Calculated properties

We ran HSE on WTiO$_{3}$ [C2/m, #12] and found that its calculated electronic band gap is 0.00 eV. We ran BLYP on a (001)-oriented CoRb$_{2}$F$_{4}$ surface [I4/mmm, #139] (13.7 Å thick film) (remark: doubtful: it includes the strain energy of another functional's geometry) and found that its surface energy σ is 0.11 J m⁻². We ran r²SCAN on Rh3Al4 [C2/m] and found that its lattice parameter a is 7.255 Å, its b-axis length is 4.186 Å, its c is 7.150 Å, its D$_{calc}$ is 6.771 g/cc, its ⟨d$_{NN}$⟩ is 2.514 Å and its mean nearest-neighbour (NN) distance of rhodium for a coordination number of 11 is 2.665 Å. We ran LDA on a two-dimensional crystal of ZrP$_{2}$O$_{6}$F$_{2}$ [P$\bar{3}$m1, #164] (number of layers: 3) and found that its electron affinity (EA) is 4.02 eV. When a (100)-oriented ZnMg$_{2}$O$_{3}$ surface [Cmc2$_{1}$, #36] (4.9 Å thick film) is calculated with HSE, the IP is 6.16 eV. We ran HISS on a (001)-oriented Co$_{4}$MnGe$_{6}$ surface [I$\bar{4}$2m, #121] (8.5 Å thick film) and found that its net spin moment is 0.65 μB/atom. We ran r²SCAN on N substituting for Se (next to 2 Ti and 1 Zr) in ZrTiSe4 [P2/m] (1 in 16) (remark: doubtful: it includes the strain energy of another functional's geometry) and found that its substitution energy is 0.78 eV. We ran r²SCAN on In5GaSb6 [Cm] and found that its lattice parameter a is 15.22 Å, its b-axis length is 4.583 Å and its c is 13.01 Å. We ran PET-OMat-S (machine-learned potential) on Co$_{3}$FeMn$_{2}$Sc$_{2}$C$_{2}$ [Fmmm, #69] and found that its aggregate shear-wave velocity V$_{S}$ is 3.610 km/s and its θ$_{D}$ from elastic constants is 533.3 K. We ran r²SCAN on neutral tellurium on the tin site in SnGeSeTe [Pm, #6] (32-atom host supercell) and found that its calculated highest occupied to lowest unoccupied eigenvalue gap is 0.000 eV. When a neutral nickel vacancy (next to 9 Ni and 3 Sn) in SnNi$_{5}$ [R32, #155] (24-atom host supercell) is calculated with GGA-PBEsol (remark: doubtful), the total spin moment m$_{s}$ of the cell is 1.131 μB. We ran rMS-RPBEl on a (110)-oriented RuMo$_{2}$Ti$_{2}$ surface [I4/mmm, #139] (6.5 Å thick film) and found that its work function Φ is 4.36 eV. We ran HSE on a (001)-oriented GaPt$_{2}$Si surface [P2$_{1}$/m, #11] (6.2 Å thick film) and found that its N(E) within ~0.2 eV of E$_{F}$ is 0.283 states/eV per atom. We ran GGA-PBEsol on a (11$\bar{2}$0)-oriented YH$_{2}$Cl surface [P6/mmm, #191] (3.8 Å thick film) and found that its IP is 5.90 eV. We ran HSE on Te substituting for Mg in ilmenite-type MgGeO3 [R-3] (1 in 8) and found that its substitution energy is 9.39 eV. When a tungsten atom occupying a vanadium lattice site in V$_{2}$AgScO$_{7}$ [C2, #5] (1-in-6 replacement) is calculated with HSE, the lattice parameter a is 7.393 Å, the b-axis length is 8.490 Å, the c is 5.005 Å, the average distance from the dopant site to its 4 nearest neighbors is 1.788 Å and the relative change in volume per atom is 0.749 %. We ran GGA-PBEsol on a (010)-oriented Ni$_{3}$La$_{3}$Ge$_{2}$ surface [Cmcm, #63] (10.3 Å thick film) and found that its surface energy σ is 0.86 J m⁻². When a (110)-oriented PuK$_{2}$Cl$_{6}$ surface [C2/m, #12] (11.7 Å thick film) is calculated with GGA-PBEsol, the net spin moment is 0.44 μB/atom. We ran WC on PtCoNi$_{6}$ [P$\bar{6}$m2, #187] and found that its net spin moment is 0.74 μB/atom. We ran r²SCAN on PbFCl-type terbium oxychloride and found that its maximum local spin moment is 5.886 μB. We ran vdW-DF3-opt2 on a (11$\bar{2}$0)-oriented Ir$_{2}$HfSc$_{2}$ surface [P$\bar{3}$m1, #164] (4.5 Å thick film) and found that its N(E) within ~0.2 eV of E$_{F}$ is 1.026 states/eV per atom. When Ru$_{6}$TaTi [P4/mmm, #123] is calculated with N12, the N(E) within ~0.4 eV of E$_{F}$ is 1.198 states/eV per atom. We ran PBEsol+DMFT on In$_{4}$CuMn$_{3}$ [I4/mmm, #139] (remark: not the ground state) and found that its max. long-lived d moment (PM state) is 3.130 μB and its max. d-shell μ$_{inst}$ is 3.360 μB. When the (110) surface of CaYAuSn [F-43m] (10.3 Å film) is calculated with LDA (remark: doubtful), the N(E) within ~0.2 eV of E$_{F}$ is 0.303 states/eV per atom. We ran HSE on zinc diarsenide [P2$_{1}$/c, #14] (remark: doubtful: it includes the strain energy of another functional's geometry) and found that its formation enthalpy is -0.25 eV per atom. Measurements on ZnAs2 (P21/c) find a formation enthalpy of -73.61 kJ/mol (emf of a molten-salt cell). When a (010)-oriented Al$_{4}$CuNi$_{2}$ surface [Amm2, #38] (4.1 Å thick film) is calculated with r²SCAN, the N(E) within ~0.2 eV of E$_{F}$ is 0.597 states/eV per atom. When a (010)-oriented Au$_{5}$Hf surface [Cmmm, #65] (18.1 Å thick film) is calculated with LDA, the N(E) within ~0.2 eV of E$_{F}$ is 0.497 states/eV per atom. When MoWS2Se2 [P2/m] is calculated with LDA (VWN) (remark: doubtful: it includes the strain energy of another functional's geometry), the excess enthalpy over a mechanical mixture of Pnnm WSSe and Pnnm MoSSe is -1.809 meV per atom. We ran vdW-DF2 on Ni5Cu7 [Pmm2] and found that its N(E) within ~0.4 eV of E$_{F}$ is 1.014 states/eV per atom. When a neutral cesium vacancy in K$_{2}$RbCsCl$_{4}$ [P2/m, #10] (supercell size: 32 atoms, reference: pure elements) is calculated with PET-OMat-S (machine-learned potential), the formation enthalpy is 3.17 eV. We ran r2SCAN+D3(BJ) on a neutral titanium vacancy (site 2 of 2) in Ti$_{3}$C$_{2}$O [C2/m, #12] (supercell size: 36 atoms, reference: pure elements) and found that its formation enthalpy is 5.13 eV. We ran PBEsol+DMFT on a (110)-oriented InRh$_{2}$Fe surface [Fm$\bar{3}$m, #225] (8.7 Å thick film) and found that its calculated electronic band gap is 0.00 eV.